DFT results

AM05 predicts that CsCl-type SiOs has a polarization-averaged intraband plasma energy of 6.084 eV, a ρ × λ (directional average) of 16.08 10⁻¹⁶ Ω m², a ν (Hill average) of 0.299, a speed of sound (longitudinal, polycrystalline) of 6.054 km/s, a shear sound speed (polycrystalline) of 3.244 km/s and a Debye temperature from elastic constants of 463.8 K.
GGA-PBEsol gives ordered Sc0.5Ga0.5N (space group P3m1) (lattice parameters set to ScInN2 values) (remark: doubtful) a harmonic mean of the directional hole effective masses of 3.105 m_e.
Measurements on unstrained BaS (Fm-3m) find a highest zone-centre phonon of 150 cm⁻¹ (infrared reflection TO mode). GGA-PBEsol gives rock salt BaS (space group Fm-3m) ((110) biaxial strain, ε = -2.4%) (remark: without LO-TO splitting) a highest Γ-point phonon frequency of 180 cm⁻¹.
MS2 gives GaBAs2 (space group P-4m2) a theoretical energy band gap of 0.69 eV.
GGA-PBE predicts that cubic perovskite KTaO3 (-3.6% (001) biaxial strain, out-of-plane dimension fixed) (remark: doubtful) has a harmonic mean of the directional hole effective masses of 1.380 m_e.
GGA-PBEsol gives CuAu-type In0.5Ga0.5As a mass per unit volume of 5.465 g/cm³, a mean NN distance of 2.514 Å, an a-axis length of 4.148 Å, a c lattice constant of 5.904 Å and an average As-site bond length (4 nearest neighbors) of 2.547 Å.
In experiments on PdTe (P63/mmc), the volume is 21.17 Å³/atom (diffraction). PET-OMat-S (machine-learned potential) gives kotulskite (PdTe) (space group P63/mmc) a volume of 22.0 Å³/atom.
GGA-PBEsol gives hexagonal NbB2 a conduction-electron mean free path at 300 K of 7.689 nm.
Experiment gives Mg2Ge (CaF2 type, Fm-3m) at ambient pressure a band gap of 0.57 eV (indirect, optical). HSE predicts that antifluorite Mg2Ge (space group Fm-3m) (at 3 GPa) has a theoretical energy band gap of 0.50 eV.
In the lab, MgCuSb (F-43m) shows a volume of 19.55 Å³/atom (diffraction). GGA-PBEsol predicts that half-Heusler MgCuSb (space group F-43m) has a volume of 19.5 Å³/atom.
When TaN (ε, hexagonal, P-62m) at ambient pressure is measured, the band gap is 0 eV (a metal, no gap). GGA-PBEsol predicts that epsilon-TaN (space group P-62m) (under an applied pressure of 3 GPa) has a theoretical energy band gap of 0.00 eV.
LDA gives NiAs-type PtSn (space group P63/mmc) (remark: without LO-TO splitting) a highest Γ-point phonon frequency of 197 cm⁻¹.
GGA-PBEsol predicts that A15 Mo3Si (remark: doubtful) has a D(E) averaged from about 0.2 eV below to about 0.2 eV above E_F of 0.409 states/eV per atom.
Experiment gives InP (F-43m) a band gap of 1.35 eV (300 K). GW (G₀W₀@PBE) predicts that zinc-blende InP (space group F-43m) has a theoretical energy band gap of 1.19 eV.
LDA predicts that ilmenite CdTiO3 has a CBM effective mass of 2.09 m_e.
In experiments on Ru2P (Pnma), the volume is 13.09 Å³/atom (diffraction). PET-OMAD-S (machine-learned potential) gives Ru2P (space group Fm-3m) a volume of 13.7 Å³/atom.
PET-OMAD-S (machine-learned potential) gives calcite-type ZnCO3 an elastic stiffness coefficient c44 of 43.00 GPa, a largest normal-mode wavenumber at the simulation cell's Brillouin-zone center of 1392 cm⁻¹, a ν (Hill average) of 0.301, a speed of sound (longitudinal, polycrystalline) of 6.765 km/s, a shear sound speed (polycrystalline) of 3.607 km/s and a Debye temperature from elastic constants of 569.9 K.
GW (G₀W₀@PBE) predicts that KNO3 (space group R3m) has a theoretical energy band gap of 7.16 eV.
Experiment gives TaMoN (P4/nmm) a volume of 12.34 Å³/atom (diffraction). GGA-PBEsol gives TaMoN (space group P3m1) a volume of 12.7 Å³/atom.
Measurements on BAs (zincblende, F-43m) at ambient pressure find a band gap of 1.82 eV. GW (G₀W₀@PBE) predicts that cubic BAs (space group F-43m) (at 9 GPa) has a theoretical energy band gap of 1.72 eV.
Experiment gives NbC (Fm-3m) at ambient pressure a bulk modulus of 300 GPa (ultrasonic). GGA-PBEsol predicts that rock salt NbC (under an applied pressure of 4 GPa) has a compression modulus of 339 GPa.
Measurements on ZnS (wurtzite 2H, P63mc) at ambient pressure find a = 3.82, c = 6.26 Å (synthetic) and a density of 4.09 g/cm³ (X-ray density). GGA-PBEsol gives wurtzite ZnS (space group P63mc) (at 7.5 GPa) an a-axis length of 3.680 Å, a c lattice constant of 6.060 Å, a mass per unit volume of 4.553 g/cm³, a mean NN distance of 2.260 Å, a smallest first-neighbour distance of zinc of 2.260 Å and a distance from Zn to its farthest first-shell neighbor of 2.260 Å.
Measurements on TiCu (P4/nmm) find a formation enthalpy of -22.25 kJ/mol (calorimetry). LDA gives TiCu (space group Pnma) (remark: doubtful: it includes the strain energy of another functional's geometry) a formation energy of -0.07 eV per atom.
PET-OMAD-S (machine-learned potential) gives CsCl-type RuSi (space group Pm-3m) a speed of sound (longitudinal, polycrystalline) of 6.784 km/s, a shear sound speed (polycrystalline) of 3.610 km/s and a Debye temperature from elastic constants of 520.1 K.
r²SCAN gives GaCu2 (space group I4/mmm) a D(E) averaged from about 0.2 eV below to about 0.2 eV above E_F of 0.239 states/eV per atom and a ⟨v_F⟩ of 11.19 10⁵ m/s.
GGA-PBEsol predicts that Ca2PCl (space group R-3m) has a mass per unit volume of 2.470 g/cm³, a mean NN distance of 2.852 Å, an a-axis length of 4.135 Å, a c lattice constant of 19.97 Å and an average Cl-site bond length (6 nearest neighbors) of 3.043 Å.
GGA-PBE gives cristobalite-like BPO4 a theoretical energy band gap of 7.35 eV.
AM05 predicts that CaZn2Sb2 (space group P-3m1) ((0001) biaxial strain, ε = +1%) (remark: doubtful) has a D(E) averaged from about 0.2 eV below to about 0.2 eV above E_F of 0.049 states/eV per atom.
GGA-PBE gives Sn3STe2 (space group P-3m1) a formation energy of -0.31 eV per atom.
GGA-PBEsol predicts that Hf2TiC3 (space group P-3m1) has a lowest q = 0 optical phonon frequency ν_opt (minus sign if imaginary) of 125.7 cm⁻¹, a basal-plane resistivity due to electron-phonon scattering at 300 K of 15.24 uOhm cm, a c-axis electron-phonon resistivity at 300 K of 13.61 uOhm cm, an electron-phonon coupling parameter of 0.212 and a conduction-electron mean free path at 300 K of 20.36 nm.
Experiment gives LaGaO3 (orthorhombic perovskite, Pnma) a band gap of 4.4 eV. GGA-PBEsol gives rhombohedral LaGaO3 a theoretical energy band gap of 3.69 eV.
As measured, YNiSb (F-43m) at ambient pressure has a volume of 20.96 Å³/atom (diffraction). PET-OMat-S (machine-learned potential) gives half-Heusler YNiSb (under an applied pressure of 1.5 GPa) a volume of 21.0 Å³/atom.